{"compound": "VW2Mo5", "space_group": "I4/mmm", "method": "r²SCAN", "remark": "without LO-TO splitting", "highest-frequency Γ mode without LO–TO splitting [1/cm]": 278}
{"compound": "Y3GeS2", "space_group": "P-3m1", "method": "DFT-LDA", "remark": "doubtful: it includes the strain energy of another functional's geometry", "enthalpy of formation [eV/atom]": -1.8}
{"compound": "gallium(II) sulfide (GaS)", "space_group": "R-3m", "measured": "GaS (3-layer polytype, R-3m): band gap = 2.55 eV (film, room-temperature photoluminescence)", "method": "HSE", "calculated Eg (direct) [eV]": 2.616}
{"compound": "Al3P2As", "space_group": "P-4m2", "system": "at 1 GPa", "method": "DD-RSH-CAM", "calculated Eg (direct) [eV]": 2.186}
{"compound": "Mn2InP2", "space_group": "Cmmm", "system": "on the lattice of Mn2InB2", "method": "GGA-PBEsol", "remark": "without LO-TO splitting", "highest-frequency Γ mode without LO–TO splitting [1/cm]": 670}
{"compound": "Hf4Ga2CN", "space_group": "P-3m1", "method": "SCAN+rVV10", "remark": "doubtful: the average over energy may be far from the value at the Fermi level itself, and can even change the other way", "average DOS within approximately ±0.2 eV of the Fermi level [states/eV per atom]": 0.325}
{"compound": "Hf2TeSe", "space_group": "Pc", "method": "SCAN", "enthalpy of formation [eV/atom]": -0.9}
{"compound": "ZrTaAlC", "space_group": "P-3m1", "method": "revTPSS", "calculated VBM–CBM gap [eV]": 0.0}
{"compound": "Mg2As2S4BrCl", "space_group": "Cm", "method": "r²SCAN", "atomic volume [Å^3/atom]": 22}
{"compound": "Mg3MoO6", "space_group": "R3", "method": "PET-OMat-S (machine-learned potential)", "atomic volume [Å^3/atom]": 11}
{"compound": "CsSnBr3", "space_group": "R-3c", "method": "r²SCAN", "calculated VBM–CBM gap [eV]": 0.8}
{"compound": "MnFeAuAl3", "space_group": "I4/mmm", "method": "GGA-PBEsol", "bulk modulus B [GPa]": 139}
{"compound": "CuCdAlTe3", "space_group": "Cm", "method": "MACE-MPA-0 (machine-learned potential)", "atomic volume [Å^3/atom]": 31}
{"compound": "Ag2InGaBr4I4", "space_group": "P1", "method": "r²SCAN", "mean electronic dielectric constant ε∞": 3.621, "polarization-averaged long-wavelength refractive index": 1.903}
{"compound": "Ti2WMoS2Se6", "space_group": "Pmm2", "system": "+2% biaxial strain in the (010) plane", "method": "rVV10", "remark": "without LO-TO splitting", "highest-frequency Γ mode without LO–TO splitting [1/cm]": 358}
{"compound": "Ag2CuSiTe4", "space_group": "I-42m", "method": "DFT-LDA", "average DOS within approximately ±0.2 eV of the Fermi level [states/eV per atom]": 0.506}
{"compound": "Ag4HF3", "space_group": "Pm-3m", "method": "DFT-LDA", "me* [mₑ]": 0.37}
{"compound": "NbW", "space_group": "Cmmm", "method": "r²SCAN", "lattice constant a [Å]": 3.227, "lattice parameter b [Å]": 4.543, "c lattice constant [Å]": 4.574, "crystal density [g/cm³]": 13.71, "mean NN distance [Å]": 2.786, "shortest W–X distance (X any atom) [Å]": 2.786}
{"compound": "TbAgTe2", "space_group": "P-421m", "system": "at 1.5 GPa", "method": "GGA-PBEsol", "atomic volume [Å^3/atom]": 27}
{"compound": "PdGeTe", "space_group": "F-43m", "method": "r2SCAN-L", "enthalpy of formation [eV/atom]": -0.2}
{"compound": "HfSc3Ta4Ga4", "space_group": "I4mm", "method": "GGA-PBEsol", "atomic volume [Å^3/atom]": 19}
{"compound": "CoIrGe2", "space_group": "Pmn21", "method": "GGA-PBEsol", "atomic volume [Å^3/atom]": 14}
{"compound": "Hf2InN", "space_group": "P63/mmc", "method": "revTPSS", "calculated VBM–CBM gap [eV]": 0.0}
{"compound": "lutetium oxybromide (LuOBr)", "space_group": "P4/nmm", "method": "r²SCAN", "lowest zone-center optical phonon frequency (negative if imaginary) [1/cm]": 60.83, "Tr(κL)/3 at 300 K [W/m-K]": 4.585, "basal-plane (⊥ c) lattice thermal conductivity at T = 300 K [W/m-K]": 6.658, "κL along the c axis at 300 K [W/m-K]": 0.438, "average lattice thermal conductivity of the isotopically pure crystal at 300 K [W/m-K]": 4.613}